niobium nitride (No. 109) was studied in DFT (PBEsol), where its bulk modulus equals 339 GPa. Experiment gives NbN (hexagonal epsilon, P63/mmc) a bulk modulus of 373 GPa (ceramic, 300 K, ultrasonic measurements).